Computed values

According to r²SCAN, δ-Al3Ni2 has a resistivity ρ at 300 K of 5 μΩ·cm.

According to r²SCAN, body-centered cubic vanadium (under biaxial strain of -1% in the (001) plane) (remark: doubtful) has a resistivity ρ at 300 K of 29 μΩ·cm. Experimentally, unstrained V (Im-3m) has a resistivity of 20 μΩ cm (293 K).

According to r²SCAN, TaTi2C2N (P-3m1, No. 164) has a resistivity ρ at 300 K of 18 μΩ·cm.

At the GGA-PBEsol level, AgCuRu (P3m1, No. 156) (remark: doubtful) shows a resistivity ρ at 300 K of 22 μΩ·cm.

According to GGA-PBEsol, TiRhAl2 (P3m1, No. 156) (remark: doubtful) has a resistivity ρ at 300 K of 104 μΩ·cm.

At the r²SCAN level, AuCu3-type YIn3 (Pm-3m) (at 6 GPa) shows a resistivity ρ at 300 K of 11 μΩ·cm. Experimentally, YIn3 (Pm-3m) at ambient pressure has a resistivity of 8 μΩ cm (single crystal, 295 K, four-wire resistance).

At the GGA-PBEsol level, B1 hafnium carbide (-1.5% [001] uniaxial strain) shows a resistivity ρ at 300 K of 13 μΩ·cm. Experimentally, unstrained HfC (rock salt, Fm-3m) has a resistivity of 45 μΩ cm.

At the GGA-PBEsol level, Nb3Rh (Pm-3n, No. 223) shows a resistivity ρ at 300 K of 49 μΩ·cm.

According to GGA-PBEsol, B2 TiRu (Pm-3m) (+3% biaxial strain in the (110) plane, other dimensions held) has a resistivity ρ at 300 K of 7 μΩ·cm.

At the GGA-PBEsol level, VNb3N4 (P-6m2, No. 187) (remark: doubtful) shows a resistivity ρ at 300 K of 32 μΩ·cm.

At the GGA-PBEsol level, Hf2Ni (I4/mcm, No. 140) shows a resistivity ρ at 300 K of 115 μΩ·cm.

At the r²SCAN level, cubic lanthanum dihydride shows a resistivity ρ at 300 K of 22 μΩ·cm. Experiment gives it a resistivity of 30 μΩ cm (295 K).

According to r²SCAN, AlB2-type tantalum diboride has a resistivity ρ at 300 K of 12 μΩ·cm. When it is measured, the resistivity is 14 μΩ cm.

According to GGA-PBEsol, gamma-TiAl (P4/mmm) has a resistivity ρ at 300 K of 20 μΩ·cm. Measurements on TiAl (phase not stated) find a resistivity of 48.5 μΩ cm (fused sample).

At the r²SCAN level, CaF2-type platinum dialuminide (under an applied pressure of 4.5 GPa) shows a resistivity ρ at 300 K of 7 μΩ·cm.

According to r²SCAN, ordered Nb0.5Ta0.5 (Pm-3m, No. 221) (lattice fixed to that of NbW) has a resistivity ρ at 300 K of 13 μΩ·cm. In the lab, unstrained Nb0.5Ta0.5 (alloy, Im-3m) shows a resistivity of 16.66 μΩ cm (300 K, drawn wire).

According to r²SCAN, rock-salt ZrC (Fm-3m) (-1.5% biaxial strain in the (001) plane) has a resistivity ρ at 300 K of 17 μΩ·cm. In experiments on unstrained ZrC (Fm-3m), the resistivity is 68 μΩ cm.

According to GGA-PBEsol, K (Im-3m) (-2.4% biaxial strain in the (110) plane, other dimensions held) has a resistivity ρ at 300 K of 4 μΩ·cm. As measured, unstrained K (Im-3m) has a resistivity of 7.14 μΩ cm (300 K, electrical conductivity).

According to GGA-PBEsol, CaF2-type PtGa2 (under biaxial strain of -3% in the (110) plane) has a resistivity ρ at 300 K of 12 μΩ·cm. Experiment gives unstrained PtGa2 (Fm-3m) a resistivity of 19.05 μΩ cm (single crystal, 293 K, four-probe).

At the GGA-PBEsol level, W2IrPt (Pmm2, No. 25) shows a resistivity ρ at 300 K of 12 μΩ·cm.

According to r²SCAN, AlB2-type niobium diboride has a resistivity ρ at 300 K of 10 μΩ·cm. Experiment gives NbB2 (P6/mmm) a resistivity of 12 μΩ cm (293 K).

According to GGA-PBEsol, RuIr (P4/mmm, No. 123) has a resistivity ρ at 300 K of 6 μΩ·cm.

According to GGA-PBEsol, CsCl-type IrAl (under an applied pressure of 8 GPa) has a resistivity ρ at 300 K of 3 μΩ·cm.

According to GGA-PBEsol, epsilon-Ti2N (P42/mnm) (+1.6% uniaxial strain along [110]) has a resistivity ρ at 300 K of 23 μΩ·cm.